Task: estimate the PET-MAD-S 1.6 (machine-learned potential) result for Cd2SSe in P-4m2, no. 115 (uniaxial strain ∥ [001]: +1%).
Answer: average volume per atom 27.1 Å³ per atom

Q: What does LDA give for D022 titanium trialuminide (+1.5% equibiaxial strain in (001))?
A: The average volume per atom is 15.6 Å³ per atom.

In experiments on Ti (P63/mmc), the volume is 17.64 Å³/atom (diffraction).
Task: estimate the AM05 result for Ti in Fm-3m.
Answer: average volume per atom 16.8 Å³ per atom

Task: estimate the LDA result for tantalum phosphide in P-6m2, no. 187.
Answer: average volume per atom 15.1 Å³ per atom